## SrFeIrAs2 [I-4m2]
r2SCAN meta-GGA results
largest on-site spin moment (sphere-integrated): 2.85 μ_B

## CuCrTe4 [C2/m]
r²SCAN+rVV10 results
largest on-site spin moment (sphere-integrated): 3.06 μ_B

## Mn2NiIr [I-4m2]
r2SCAN meta-GGA results
largest on-site spin moment (sphere-integrated): 3.61 μ_B

## Ba6Nb5S17 [P1]
r²SCAN+rVV10 results
largest on-site spin moment (sphere-integrated): 0.19 μ_B

## Sc2Mn3Ni [C2/m]
r2SCAN meta-GGA results
largest on-site spin moment (sphere-integrated): 3.35 μ_B

## Sr3LaMn2Ti2O12 [P1]
r²SCAN+U results
largest on-site spin moment (sphere-integrated): 3.17 μ_B

## Rb2K2OsO4 [C2/m]
r2SCAN meta-GGA results
largest on-site spin moment (sphere-integrated): 0.81 μ_B

## Hf5TaFe4 [P4/mmm]
r2SCAN meta-GGA results
largest on-site spin moment (sphere-integrated): 1.15 μ_B

## KTlTcCl6 [P-31c]
r²SCAN+rVV10 results
largest on-site spin moment (sphere-integrated): 2.05 μ_B

## Ti5In6 [Immm]
r2SCAN meta-GGA results
largest on-site spin moment (sphere-integrated): 1.07 μ_B

## coffinite (USiO4)
r²SCAN+U results
largest on-site spin moment (sphere-integrated): 1.69 μ_B

## HfTi6Sn6 [P6/mmm]
r2SCAN meta-GGA results
largest on-site spin moment (sphere-integrated): 0.71 μ_B

## FeRh2IrO8 [Cmmm]
r²SCAN+U results
largest on-site spin moment (sphere-integrated): 3.90 μ_B

## MnPd8Ga2 [C2/m]
r2SCAN meta-GGA results
largest on-site spin moment (sphere-integrated): 4.16 μ_B

## Cr3RhB3 [Cmcm]
r2SCAN meta-GGA results
largest on-site spin moment (sphere-integrated): 2.03 μ_B

## Zr3FeZn2 [P4/mmm]
r2SCAN meta-GGA results
largest on-site spin moment (sphere-integrated): 1.77 μ_B

## LaFeGa4 [Cmcm]
r2SCAN meta-GGA results
largest on-site spin moment (sphere-integrated): 2.37 μ_B

## CrCo2Pd9 [P4/mmm]
r2SCAN meta-GGA results
largest on-site spin moment (sphere-integrated): 3.36 μ_B

## ZrMn6Si6 [P6/mmm]
r2SCAN meta-GGA results
largest on-site spin moment (sphere-integrated): 2.22 μ_B

## Hf2CoPt9 [P4/mmm]
r2SCAN meta-GGA results
largest on-site spin moment (sphere-integrated): 2.44 μ_B

## Na2Sr3US6 [C2/m]
r²SCAN+rVV10 results
largest on-site spin moment (sphere-integrated): 1.93 μ_B

## BaPdPtO6 [P312]
r2SCAN meta-GGA results
largest on-site spin moment (sphere-integrated): 0.45 μ_B

## Y7CoS5 [Cmcm]
r2SCAN meta-GGA results
largest on-site spin moment (sphere-integrated): 1.62 μ_B

## LaPuCd2As2O2 [P4mm]
r2SCAN meta-GGA results
largest on-site spin moment (sphere-integrated): 4.37 μ_B

## Pb5Cu(SeO3)4Cl4 [C2/c]
r²SCAN+U results
largest on-site spin moment (sphere-integrated): 0.73 μ_B
total energy of the lowest non-AM ordering minus that of the lowest AM ordering: -8.9 meV per magnetic atom

## RuSbO4 [I4_1md]
r2SCAN meta-GGA results
largest on-site spin moment (sphere-integrated): 0.56 μ_B
avg. spin splitting (VBM − 1 eV to VBM): 0.089 eV
average spin splitting in the lowest 1 eV of unoccupied states: 0.013 eV
total energy of the lowest non-AM ordering minus that of the lowest AM ordering: 1.8 meV per magnetic atom

## NbCrMn4 [F-43m]
r2SCAN meta-GGA results
largest on-site spin moment (sphere-integrated): 3.33 μ_B

## C14H18Cu2N2O14 [P-1]
r²SCAN+rVV10 results
largest on-site spin moment (sphere-integrated): 0.68 μ_B

## Sr2Cu3O2Se2 [I4/mmm]
r2SCAN meta-GGA results
largest on-site spin moment (sphere-integrated): 0.41 μ_B
experimental value: ordered moment 0.39 μB (for Cu, 1.7 K, powder neutron diffraction)

## La2ZnMnO6 [R-3]
r²SCAN+U results
largest on-site spin moment (sphere-integrated): 2.61 μ_B

## NbWO5 [C2/c]
r²SCAN+U results
largest on-site spin moment (sphere-integrated): 0.42 μ_B
total energy of the lowest non-AM ordering minus that of the lowest AM ordering: -1.5 meV per magnetic atom

## Zr2CrSi2 [C2/m]
r2SCAN meta-GGA results
largest on-site spin moment (sphere-integrated): 2.55 μ_B